HSE06 hybrid DFT predicts that trigonal Ge2SSe2Te (P3m1, #156) has a density of states within about 0.2 eV of the Fermi energy of 0.359 states/eV per atom. r2SCAN meta-GGA predicts that tetragonal LaYCdZn (P4mm, #99) has a density of states within about 0.2 eV of the Fermi energy of 1.026 states/eV per atom, a Fermi velocity averaged over the Fermi surface of 2.301 10⁵ m/s, a ħω_p (directional average) of 2.938 eV, a ħω_p,ab of 2.931 eV, a c-axis Drude plasma frequency of 2.952 eV and a direction-averaged ρλ of 17.96 10⁻¹⁶ Ω m². Measurements on Mn3ZnC (Pm-3m) find an ordered moment of 1.3 μB (powder, for Mn, 295 K, neutron diffraction). r2SCAN meta-GGA predicts that cubic Mn3ZnC (Pm-3m, #221) has a density of states within about 0.2 eV of the Fermi energy of 0.380 states/eV per atom, a spin polarisation in the vicinity of the Fermi level of -13.70 % and a largest local spin magnetic moment μ_spin of 3.188 μB. r2SCAN+SOC gives ε1-tricopper germanide (+1.5% (001) biaxial strain, out-of-plane dimension fixed) a density of states within about 0.2 eV of the Fermi energy of 0.265 states/eV per atom, an energy relative to the unstrained structure of 5.113 meV/atom and a mean biaxial stress (tension positive) of 4.311 GPa. optPBE-vdW gives Mo4VRu (P4/mmm) a density of states within about 0.2 eV of the Fermi energy of 0.987 states/eV per atom. HISS predicts that cubic NiLi7 (Fm-3m, #225) (lattice fixed to that of NiAg7) has a density of states within about 0.2 eV of the Fermi energy of 0.417 states/eV per atom, a spin polarisation in the vicinity of the Fermi level of -21.89 % and a largest local spin magnetic moment μ_spin of 1.164 μB. DFT-LDA gives InGa3AsSb3 (R3m) a density of states within about 0.2 eV of the Fermi energy of 0.070 states/eV per atom. LAK predicts that orthorhombic Ti3Ru4Pt (Pmmm, #47) has a density of states within about 0.2 eV of the Fermi energy of 0.581 states/eV per atom. r2SCAN meta-GGA predicts that Mo2InC (R3m) has a density of states within about 0.2 eV of the Fermi energy of 0.550 states/eV per atom, a Fermi velocity averaged over the Fermi surface of 4.624 10⁵ m/s, a ħω_p (directional average) of 4.848 eV, a ħω_p,ab of 5.506 eV, a c-axis Drude plasma frequency of 3.141 eV and a direction-averaged ρλ of 11.48 10⁻¹⁶ Ω m². AM05 predicts that orthorhombic YZrPd2 (Amm2, #38) has a density of states within about 0.2 eV of the Fermi energy of 0.713 states/eV per atom and a Fermi velocity averaged over the Fermi surface of 3.456 10⁵ m/s. WC predicts that AuSnSb (P3m1) has a density of states within about 0.2 eV of the Fermi energy of 0.443 states/eV per atom and a Fermi velocity averaged over the Fermi surface of 11.10 10⁵ m/s. HSE12s predicts that rhombohedral Ga4P3As (R-3m, #166) has a density of states within about 0.2 eV of the Fermi energy of 0.346 states/eV per atom. r2SCAN meta-GGA gives L12 PtPd3 ((001) in-plane biaxial strain of -2%) a density of states within about 0.2 eV of the Fermi energy of 1.752 states/eV per atom, an energy relative to the unstrained structure of 6.650 meV/atom and a mean biaxial stress (tension positive) of -3.898 GPa. rev-vdW-DF2 gives Ti2Ru (Cmcm) a density of states within about 0.2 eV of the Fermi energy of 0.808 states/eV per atom. r2SCAN meta-GGA predicts that orthorhombic ZrRhPdAg (Pmmm, #47) has a density of states within about 0.2 eV of the Fermi energy of 0.200 states/eV per atom and a Fermi velocity averaged over the Fermi surface of 4.168 10⁵ m/s. DFT-LDA predicts that MgPd2Zn3 (P6/mmm) has a density of states within about 0.2 eV of the Fermi energy of 0.305 states/eV per atom. DFT-LDA gives rhombohedral Al5N2P2Sb (R3m, #160) (ε_[11-20] = +1.5%, uniaxial) (remark: doubtful) a density of states within about 0.2 eV of the Fermi energy of 0.200 states/eV per atom. HSE06 hybrid DFT predicts that trigonal SrFe2Sb2 (P-3m1, #164) (lattice fixed to that of SrMn2Sb2) (remark: doubtful: it relaxed to a cell whose proportions differ from the given one's by over 8%) has a density of states within about 0.2 eV of the Fermi energy of 0.286 states/eV per atom, a spin polarisation in the vicinity of the Fermi level of -29.97 % and a largest local spin magnetic moment μ_spin of 3.580 μB. LDA (VWN) predicts that tetragonal ZrNi2Si2 (I4/mmm, #139) (+1.5% strain along [001], no Poisson relaxation) has a density of states within about 0.2 eV of the Fermi energy of 0.610 states/eV per atom. HSEsol predicts that orthorhombic Mg3Zr (Cmmm, #65) has a density of states within about 0.2 eV of the Fermi energy of 0.579 states/eV per atom and a Fermi velocity averaged over the Fermi surface of 5.119 10⁵ m/s. DFT (PBEsol) predicts that orthorhombic La2NiSb (Amm2, #38) (lattice fixed to that of Sc2NiSb) has a density of states within about 0.2 eV of the Fermi energy of 0.711 states/eV per atom and a Fermi velocity averaged over the Fermi surface of 3.671 10⁵ m/s. WC gives Nb3Rh (Pm-3n) (+0.75% biaxial strain in the (001) plane) a density of states within about 0.2 eV of the Fermi energy of 0.791 states/eV per atom. DFT (PBEsol) predicts that trigonal CGSe (P3m1, #156) (lattice fixed to that of CuInSe2) has a density of states within about 0.2 eV of the Fermi energy of 0.221 states/eV per atom. HSE06 hybrid DFT gives Ni5AuSn2 (Amm2) a density of states within about 0.2 eV of the Fermi energy of 0.401 states/eV per atom. DFT (PBEsol) predicts that rhombohedral Ti2AlN (R3m, #160) has a density of states within about 0.2 eV of the Fermi energy of 0.466 states/eV per atom, a Fermi velocity averaged over the Fermi surface of 3.480 10⁵ m/s, a ħω_p (directional average) of 3.715 eV, a ħω_p,ab of 4.089 eV, a c-axis Drude plasma frequency of 2.823 eV and a direction-averaged ρλ of 14.33 10⁻¹⁶ Ω m². SG4 gives cubic MgPtCuIn (F-43m, #216) a density of states within about 0.2 eV of the Fermi energy of 0.294 states/eV per atom, a Fermi velocity averaged over the Fermi surface of 11.25 10⁵ m/s, a ħω_p (directional average) of 7.782 eV and a direction-averaged ρλ of 9.166 10⁻¹⁶ Ω m². r2SCAN meta-GGA gives orthorhombic La2Cu3Si (Pmm2, #25) a density of states within about 0.2 eV of the Fermi energy of 0.543 states/eV per atom, a Voigt–Reuss–Hill shear modulus of 19.94 GPa, an E_VRH of 55.08 GPa, a Voigt-Reuss-Hill Poisson ratio ν_VRH of 0.381, a longitudinal sound velocity v_l (polycrystalline) of 4.004 km s⁻¹ and a shear sound speed (polycrystalline) of 1.756 km s⁻¹. HSE06 hybrid DFT gives orthorhombic MoAgCu2 (Pmm2, #25) a density of states within about 0.2 eV of the Fermi energy of 0.503 states/eV per atom and a Fermi velocity averaged over the Fermi surface of 3.957 10⁵ m/s. HSE06 hybrid DFT gives tetragonal SnGe7C2 (I-4m2, #119) ((100) in-plane biaxial strain of -1%) (remark: doubtful) a density of states within about 0.2 eV of the Fermi energy of 0.128 states/eV per atom. r2SCAN-L predicts that Rh2CuAl (Fm-3m) has a density of states within about 0.2 eV of the Fermi energy of 0.975 states/eV per atom and a Fermi velocity averaged over the Fermi surface of 3.553 10⁵ m/s. r2SCAN+rVV10 predicts that beta-elemental tin has a density of states within about 0.2 eV of the Fermi energy of 0.436 states/eV per atom and a Fermi velocity averaged over the Fermi surface of 13.35 10⁵ m/s. DFT-LDA predicts that rhombohedral IrCu5 (R32, #155) has a density of states within about 0.2 eV of the Fermi energy of 0.479 states/eV per atom.